Calculated properties

According to rVV10, IrNi₂Si₆ (No. 164) has a density of states within about 0.2 eV of the Fermi level of 0.301 states/eV per atom.
According to WC, WC-type MoP (pressurized to 5 GPa) has a density of states within about 0.2 eV of the Fermi level of 0.388 states/eV per atom and a mean Fermi velocity of 6.240 10⁵ m/s.
According to PBE, AlCo₂Mo (No. 123) has a density of states within about 0.2 eV of the Fermi level of 0.865 states/eV per atom, a mean Fermi velocity of 2.571 10⁵ m/s and a spin polarisation near the Fermi level of -6.42 %.
According to rev-vdW-DF2, Co₂Mo (No. 227) ((001) in-plane biaxial strain of +1.2%) has a density of states within about 0.2 eV of the Fermi level of 1.734 states/eV per atom, a spin polarisation near the Fermi level of -17.66 % and a largest spin moment on one atom of 0.535 μB.
At the r2SCAN level, CuS₂Ta (No. 186) ((0001) in-plane biaxial strain of +3%) (remark: doubtful) shows a density of states within about 0.2 eV of the Fermi level of 0.029 states/eV per atom.
According to PBEsol, Cd2ReC2 (Imm2) has a density of states within about 0.2 eV of the Fermi level of 0.393 states/eV per atom.
According to rev-vdW-DF2, CHfMoN (No. 160) has a density of states within about 0.2 eV of the Fermi level of 0.395 states/eV per atom and a mean Fermi velocity of 5.027 10⁵ m/s.
At the PBE+D3 level, HgTe (P63/mmc) (remark: doubtful) shows a density of states within about 0.2 eV of the Fermi level of 0.244 states/eV per atom.
According to r2SCAN, AlAuO₂ (No. 123) (remark: doubtful) has a density of states within about 0.2 eV of the Fermi level of 0.237 states/eV per atom.
According to LDA, As₄Fe₄KSr (No. 12) (uniaxially strained by +1% along [001]) has a density of states within about 0.2 eV of the Fermi level of 0.780 states/eV per atom.
According to PBE, Co₂RhRu (No. 8) has a density of states within about 0.2 eV of the Fermi level of 1.300 states/eV per atom, a mean Fermi velocity of 2.717 10⁵ m/s, a spin polarisation near the Fermi level of -0.13 % and a largest spin moment on one atom of 1.434 μB.
At the PBE level, AlCMoTi (No. 164) ((0001) in-plane biaxial strain of +3%) shows a density of states within about 0.2 eV of the Fermi level of 0.293 states/eV per atom.
Experiment gives Ni (Fm-3m) an ordered moment of 0.62 μB (for Ni, neutron scattering). At the r2SCAN level, bcc Ni shows a density of states within about 0.2 eV of the Fermi level of 1.106 states/eV per atom, a mean Fermi velocity of 3.896 10⁵ m/s, a spin polarisation near the Fermi level of -72.13 % and a largest spin moment on one atom of 0.626 μB.
According to PBEsol, AlMo₃ (No. 225) has a density of states within about 0.2 eV of the Fermi level of 0.820 states/eV per atom, a mean Fermi velocity of 4.510 10⁵ m/s, a Drude plasma energy (mean over directions) of 5.872 eV and a resistivity times mean free path, ρλ (mean over directions) of 7.490 10⁻¹⁶ Ω m².
According to r2SCAN, CNZr₂ (No. 166) ((0001) in-plane biaxial strain of +3%) has a density of states within about 0.2 eV of the Fermi level of 0.252 states/eV per atom, a mean Fermi velocity of 8.165 10⁵ m/s, an energy relative to the unstrained cell of 34.80 meV/atom and a mean in-plane stress, positive in tension of 14.33 GPa.
According to PBEsol, a freestanding sheet of Re₃S₄Se₂ has a density of states within about 0.2 eV of the Fermi level of 0.367 states/eV per atom.
According to PBE, MoN₂Zr (No. 164) ((11-20) in-plane biaxial strain of +1.5%) has a density of states within about 0.2 eV of the Fermi level of 0.317 states/eV per atom, an energy relative to the unstrained cell of 9.177 meV/atom and a mean in-plane stress, positive in tension of 8.793 GPa.
As measured, unstrained Mn3Sn (phase not stated) has an ordered moment of 3 μB (for Mn, approximate, non-collinear 120 degree order). At the PBE level, Mn3Sn (I4/mmm) (+3.6% biaxial strain in the (001) plane, other dimensions held) shows a density of states within about 0.2 eV of the Fermi level of 0.603 states/eV per atom, a mean Fermi velocity of 2.626 10⁵ m/s, a spin polarisation near the Fermi level of -68.73 % and a largest spin moment on one atom of 3.355 μB.
At the RPBE level, a freestanding sheet of MoNbTe₄ shows a density of states within about 0.2 eV of the Fermi level of 0.771 states/eV per atom.
At the PBEsol level, Al₂CuRu (No. 67) (uniaxially strained by -2.4% along [100]) shows a density of states within about 0.2 eV of the Fermi level of 0.435 states/eV per atom, an energy relative to the unstrained cell of 7.957 meV/atom and a uniaxial stress, positive in tension of -8.466 GPa.
At the vdW-DF-C09 level, AlNi₂Ti (No. 225) shows a density of states within about 0.2 eV of the Fermi level of 0.854 states/eV per atom and a mean Fermi velocity of 3.121 10⁵ m/s.
At the LDA level, S₃SeVW (No. 156) (+3% axial strain along [11-20] at fixed cross-section) shows a density of states within about 0.2 eV of the Fermi level of 0.346 states/eV per atom, a spin polarisation near the Fermi level of -28.20 % and a largest spin moment on one atom of 0.722 μB.
At the PW91 level, Si2CGe (P3m1) shows a density of states within about 0.2 eV of the Fermi level of 0.249 states/eV per atom and a mean Fermi velocity of 5.319 10⁵ m/s.
At the r2SCAN+rVV10 level, TiCrN2 (P-6m2) (at 4 GPa) shows a density of states within about 0.2 eV of the Fermi level of 0.290 states/eV per atom, a mean Fermi velocity of 2.170 10⁵ m/s and a spin polarisation near the Fermi level of 35.75 %.
According to r2SCAN, Au₂Sc (No. 139) has a density of states within about 0.2 eV of the Fermi level of 0.344 states/eV per atom and a mean Fermi velocity of 6.013 10⁵ m/s.
At the PBEsol level, Ce₂LaO₃ (No. 164) (remark: doubtful) shows a density of states within about 0.2 eV of the Fermi level of 0.961 states/eV per atom.
According to PBE+U, ordered Ba₀.₅Sr₀.₅GeO₃ (No. 123) (remark: doubtful) has a density of states within about 0.2 eV of the Fermi level of 0.042 states/eV per atom.
At the LDA level, rocksalt NTi (+1.5% axial strain along [111] at fixed cross-section) shows a density of states within about 0.2 eV of the Fermi level of 0.431 states/eV per atom and a mean Fermi velocity of 6.909 10⁵ m/s.
According to r2SCAN+rVV10, CaZnGeAs2 (P-6m2) has a density of states within about 0.2 eV of the Fermi level of 0.042 states/eV per atom.
At the PW91 level, CoNi2Si6 (I4/mmm) shows a density of states within about 0.2 eV of the Fermi level of 0.164 states/eV per atom.
According to PBEsol, ordered NiGe₀.₅Si₀.₅ (No. 11) (pressurized to 2.5 GPa) has a density of states within about 0.2 eV of the Fermi level of 0.282 states/eV per atom.
At the PBE+SOC level, Cd2Bi (P63/mmc) (at 6 GPa) (remark: doubtful) shows a density of states within about 0.2 eV of the Fermi level of 0.472 states/eV per atom.